Calculated properties

| compound | space group | case | method | result | lab value |
|---|---|---|---|---|---|
| RbCrSnSe₄ | P1 | - | PBEsol+DMFT | max. long-lived d moment (PM state) 3.245 μB; largest instantaneous d-shell magnetic moment 3.452 μB | - |
| MnGa2Al6 | P-62m | +1% uniaxial strain along [0001] | DFT-PBEsol | average volume per atom 15.7 Å³/atom | - |
| Ba₂Ru₂AsPF₂ | Imma | - | PET-OMAD-S (machine-learned potential) | average volume per atom 19.6 Å³/atom | - |
| Ba₂CdSe₂F₂ | P-4m2 | - | hybrid DFT (HSE06) | formation energy from the elements -2.61 eV atom⁻¹ | - |
| Zn₅CdSiO₈ | Immm | - | DFT-PBEsol | median ħω of optical transitions 7.762 eV | - |
| Co2Cu2Ni | P-1 | P-1 order with 50% unlike pairs | hybrid DFT (HSE06) | magnetic moment per atom 0.96 Bohr magnetons per atom | - |
| MgZnPt₆ | Fm-3m | biaxially strained by -1.6% in the (111) plane | hybrid DFT (HSE06) | average volume per atom 14.6 Å³/atom | - |
| orthorhombic iodine | - | - | HSE06+D3 | computed energy band gap 2.08 eV | band gap 1.3 eV |
| Zn2SnSe4 | I-4 | - | OFR2 | orientationally averaged effective hole mass (harmonic average) 0.291 mₑ | - |
| NbMoCo | P1 | - | DFT (r2SCAN) | N(E) within ~0.4 eV of EF 0.995 states/eV per atom | - |
| C14H12O8S4 | P-1 | +1.2% uniaxial strain along [100] | HSE06+D3(BJ) | computed energy band gap 1.64 eV | - |
| V₄Pd₅Pt₃ | C2 | +4.5% equibiaxial strain in (001), other strain components zero | DFT (r2SCAN) | computed energy band gap 0.00 eV | - |